Calculations on CsKSb2O4 (C2) with r2SCAN yield a volume per atom of 22.7 A^3/atom.
Calculations on CaIr2BP (No. 107) with MS-B86bl yield an electronic density of states near the Fermi level (within about 0.2 eV) of 0.245 states/eV per atom.
With vdW-DF-cx, we obtain for Hf2N2S (No. 164) (+1.5% uniaxial strain along [0001]) a volume per atom of 14.2 A^3/atom.
Calculations on MgZrAuZn (No. 216) with LDA (VWN)+SOC yield a calculated energy band gap of 0.00 eV.
Calculations on CdSiF6 (No. 148) with r2SCAN+D3(BJ)-ATM (remark: doubtful) yield a mh* (harmonic average over directions) of 2.583 m0.
In the lab, MoWS2Se2 (alloy, P63/mmc) shows an optical gap of 1.74 eV (nanostructure, UV-Vis absorbance). Calculations on MoWS2Se2 (No. 8) with HSE06 yield a calculated energy band gap of 1.45 eV.
Calculations on Zn2Al (No. 12) (on the lattice of Au2Al) with PET-OMAD-S (machine-learned potential) yield a lowest Γ-point phonon frequency excluding acoustic modes (imaginary reported as negative) of 58.51 cm⁻¹.
With TASK, we obtain for Zn2SiGePAs3 (No. 1) an average electron effective mass of 0.20 m0.
With MS1, we obtain for MnCu2Al3 (Cmmm) a net spin moment of 0.00 μB per atom.
Calculations on Hf4RhIn (P4/mmm) with HSE06 (remark: without LO-TO splitting) yield a maximum zone-center phonon frequency (no LO-TO splitting) of 174 cm⁻¹.
Calculations on GaAlNSb (No. 26) with PET-OMAD-S (machine-learned potential) yield a lowest Γ-point phonon frequency excluding acoustic modes (imaginary reported as negative) of 65.58 cm⁻¹.
With MACE-MPA-0 (machine-learned potential), we obtain for Nb3MoRu2 (No. 123) a volume per atom of 16.4 A^3/atom.
Calculations on LaMnCoP2 (No. 119) (on the lattice of SrMnCoP2) with PBEsol yield a ⟨dNN⟩ of 2.390 Å and an average distance from the La site to its 22 nearest neighbors of 3.419 Å.
With HSE12s, we obtain for KNO3 (R3m) a calculated minimum direct energy gap of 5.639 eV.
Experimentally, SiP (Cmc21) has a volume of 20.64 Å³/atom (293 K, diffraction). With r2SCAN+D3(BJ), we obtain for silicon phosphide (No. 166) a volume per atom of 20.2 A^3/atom.
With PET-OMat-S (machine-learned potential), we obtain for InGa2Al2As5 (Cm) an incompressibility of 60 GPa.
Calculations on Ba2HoSbO6 (No. 225) (-4.5% biaxial strain in the (001) plane) with rVV10+U (remark: not the ground state) yield a net spin moment of 0.40 μB per atom.
With BLYP, we obtain for LiRuF6 (No. 149) (+3% biaxial strain in the (11-20) plane) a net spin moment of 0.38 μB per atom.
With RPA@r2SCAN, we obtain for BiSb (R3m) (remark: doubtful: it includes the strain energy of another functional's geometry) a mixing enthalpy (reference states: Bi and Sb, both in space group R-3m) of -3.639 meV/atom.
With r2SCAN, we obtain for Ba3InO (No. 221) (remark: without LO-TO splitting) a maximum zone-center phonon frequency (no LO-TO splitting) of 155 cm⁻¹.
With HISS, we obtain for Rb2HfBr4I2 (No. 12) a calculated energy band gap of 4.32 eV.
Calculations on Mg2PtPd (No. 65) with PET-MAD-S 1.6 (machine-learned potential) yield a lowest Γ-point phonon frequency excluding acoustic modes (imaginary reported as negative) of 61.44 cm⁻¹.
Calculations on PdAuIn2 (No. 123) (at 5 GPa) with SevenNet-l3i5 (machine-learned potential) (remark: doubtful: it relaxed to a cell whose proportions differ from the given one's by over 8%; without LO-TO splitting) yield a maximum zone-center phonon frequency (no LO-TO splitting) of 138 cm⁻¹.
With PBEsol, we obtain for Ni2CuIn (No. 123) (remark: without LO-TO splitting) a maximum zone-center phonon frequency (no LO-TO splitting) of 250 cm⁻¹.